- Mo$_{2}$RuB$_{2}$ [Pnnm]: r2SCAN mass density 9.49 g/cm3, E$_{hull}$ (compound itself excluded from the hull) 15 meV atom⁻¹, cohesive energy of the solid 6.39 eV/atom, electronic DOS g(E$_{F}$) 0.64 per eV per atom
- Ni$_{3}$Pd$_{4}$H$_{2}$ [I$\bar{4}$m2]: r2SCAN mass density 10.06 g/cm3, cohesive energy of the solid 3.89 eV/atom, electronic DOS g(E$_{F}$) 0.59 per eV per atom
- cobalt(II) perchlorate (Co(ClO$_{4}$)$_{2}$) [R$\bar{3}$]: r2SCAN+rVV10 calculated smallest direct band-gap energy E$_{g}$,dir 1.92 eV
- CdCl2-type NiCl2 [R-3m]: r2SCAN+rVV10 mass density 3.35 g/cm3, E$_{hull}$ (compound itself excluded from the hull) 17 meV atom⁻¹, cohesive energy of the solid 3.62 eV/atom [measured: density = 3.51 g/cm³ (298 K), cohesive energy = 3.37 eV per atom (heats of formation)]
- TlCdF3 [Pm-3m]: r2SCAN compression modulus 70 GPa [measured: bulk modulus = 59.93 GPa (cubic perovskite, 298 K, adiabatic, from single-crystal elastic constants, ultrasonic pulse)]
- K2SiBr6 [Fm-3m]: r2SCAN+rVV10 magnetic moment 0.0 μB per atom
- Ca$_{3}$Ni$_{2}$Rh$_{7}$B$_{6}$ [Cmmm], no spin: r2SCAN mass density 7.48 g/cm3, cohesive energy of the solid 5.62 eV/atom, electronic DOS g(E$_{F}$) 0.381 per eV per atom
- Mn3N2 [I4/mmm]: PBE compression modulus 103 GPa
- antimony sulfoiodide (SbSI) [Pmmn]: r2SCAN+D4 calculated VBM–CBM gap 0.7 eV [measured: SbSI (paraelectric, Pnma): optical gap = 1.95 eV (300 K, optical absorption edge)]
- TcC$_{4}$N$_{3}$ [R$\bar{3}$c]: r2SCAN mass density 3.79 g/cm3, E$_{hull}$ (compound itself excluded from the hull) 829 meV atom⁻¹, cohesive energy of the solid 5.60 eV/atom
- Cs$_{4}$CaCdO$_{4}$ [P2$_{1}$2$_{1}$2]: HSE06 calculated smallest direct band-gap energy E$_{g}$,dir 3.42 eV
- LaBN$_{2}$ [Cmce]: PBE E$_{f}$ -1.1 eV/atom
- NaCuS$_{2}$ [C2/m]: HSE06 magnetic moment 0.0 μB per atom
- potassium tin iodide (KSnI$_{3}$) [Cmcm]: r2SCAN E$_{f}$ -1.0 eV/atom
- NiAs-type aluminum phosphide: r2SCAN atomic volume 16 A^3/atom
- BaOs4As12 [Im-3]: r2SCAN mass density 9.35 g/cm3, E$_{hull}$ (compound itself excluded from the hull) 20 meV atom⁻¹, cohesive energy of the solid 4.42 eV/atom, electronic DOS g(E$_{F}$) 0.65 per eV per atom
- barium chloride (BaCl$_{2}$) [Fm$\bar{3}$m]: r2SCAN+U atomic volume 32 A^3/atom [measured: BaCl2 (Pnma): volume = 29.24 Å³/atom (diffraction)]
- YFe$_{2}$Ni$_{2}$ [I4/mmm]: PBE maximum local moment m$_{max}$ 2.61 μ_B, saturation magnetization 0.93 T, absolute spin polarisation at the Fermi level 69 %, ferromagnetic stabilization energy relative to the lowest competing magnetic order 35 meV per magnetic atom
- Li$_{5}$ScS$_{4}$ [R3m]: r2SCAN atomic volume 17 A^3/atom
- AuMo$_{2}$S$_{4}$Br [Cmm2]: r2SCAN+rVV10 magnetic moment 0.0 μB per atom
- Rb$_{2}$LuInBr$_{6}$ [P2$_{1}$]: r2SCAN+rVV10 atomic volume 36 A^3/atom
- lithium iron(III) oxide (LiFeO$_{2}$) [R$\bar{3}$m]: r2SCAN+U magnetic moment 0.2 μB per atom
- B5P [P4mm]: r2SCAN atomic volume 13 A^3/atom
- Hf(TeO$_{3}$)$_{2}$ [P2$_{1}$/c]: PBE atomic volume 18 A^3/atom
- scheelite-type AgTcO4 [I41/a]: PBE magnetic moment 0.0 μB per atom
- RaSrHf2O6 [Cmmm], no spin: r2SCAN atomic volume 14 A^3/atom
- Cs$_{2}$SnBr$_{2}$Cl$_{2}$ [I4/mmm]: r2SCAN+rVV10 atomic volume 39 A^3/atom
- vanadium ferrite (Fe$_{2}$VO$_{4}$) [Fd$\bar{3}$m]: r2SCAN atomic volume 11 A^3/atom
- AgPdTe2 [P-3m1]: r2SCAN+rVV10 magnetic moment 0.0 μB per atom
- IrZnGe [P4/nmm]: r2SCAN atomic volume 16 A^3/atom
- Pb$_{3}$TeO$_{6}$ [C2/m]: r2SCAN mass density 8.96 g/cm3, E$_{hull}$ (compound itself excluded from the hull) 39 meV atom⁻¹, cohesive energy of the solid 4.00 eV/atom
- manganese diantimonide (MnSb$_{2}$) [P4$_{3}$2$_{1}$2]: r2SCAN+rVV10 maximum local moment m$_{max}$ 4.27 μ_B, saturation magnetization 0.00 T, ferromagnetic stabilization energy relative to the lowest competing magnetic order -92.9 meV per magnetic atom [measured: MnSb2 (Pnnm): ordered moment = 2.7 μB (for Mn, 4 K, powder neutron diffraction)]